DFT results

## MgZnO2 in P3m1, -1.5% biaxial strain in the (0001) plane
HSE06@PBE results
calculated band gap: 3.60 eV
expt.: Mg0.5Zn0.5O (alloy): band gap 4.5 eV (film, metastable solid solution)

## rhombohedral aluminium carbide, pressurized to 5 GPa
DFT (r2SCAN) results
calculated band gap: 1.67 eV
expt.: Al4C3 (R-3m) at ambient pressure: band gap 3.0 eV (approximate value)

## B1 barium sulphide
GW (G0W0@PBEsol) results
calculated band gap: 3.40 eV
expt.: band gap 3.88 eV

## α-lithia, +2.4% biaxial strain parallel to (111)
HSE06@PBE results
calculated band gap: 6.54 eV
expt.: unstrained Li2O (Fm-3m): band gap 8.0 eV

## C in R-3m, at 2 GPa
DFT (LDA) results
calculated band gap: 0.00 eV
expt.: C (diamond II, Fd-3m) at ambient pressure: band gap 5.47 eV

## HfNbC2 in R-3m, no. 166, with the lattice vectors of HfZrC2
DFT (r2SCAN) results
calculated band gap: 0.00 eV

## Al2PSb in P-4m2, no. 115, uniaxial [100] strain of +2%
DFT-PBE results
calculated band gap: 0.53 eV

## Ti2AlB in P63/mmc
BLYP results
calculated band gap: 0.00 eV

## ScAlN2 in P4/mmm, no. 123, +3.6% uniaxial deformation along [110], cell otherwise fixed
DFT-PBE results
calculated band gap: 0.76 eV

## TiIrNiAl in P4mm, no. 99
DFT-PBE results
calculated band gap: 0.00 eV

## KLi2Sb in Fm-3m, no. 225
r²SCAN+D3(BJ) results
calculated band gap: 1.86 eV

## 3R-copper(I) aluminate, uniaxial [11-20] strain of +1.5%
DFT-PBEsol results
calculated band gap: 1.93 eV

## magnesia (MgO) in Fm-3m, no. 225
PBE0@PBE results
calculated band gap: 7.15 eV
expt.: band gap 7.7 eV (rock salt)

## In3GaN4 in P-4m2, no. 115
DFT-PBEsol results
calculated band gap: 0.00 eV

## AlInP2 in P-4m2, no. 115
GW (G0W0@PBE) results
calculated band gap: 2.08 eV
expt.: Al0.5In0.5P (alloy, F-43m): smallest direct gap 2.61 eV (film, 6e+17 carriers per cm³, p-type cladding layer in laser structure, photoreflectance)

## PtAl in I4_1/amd, no. 141
WC results
calculated band gap: 0.00 eV
expt.: PtAl (cubic chiral B20 (FeSi type), P213): band gap 0 eV (metallic, no gap)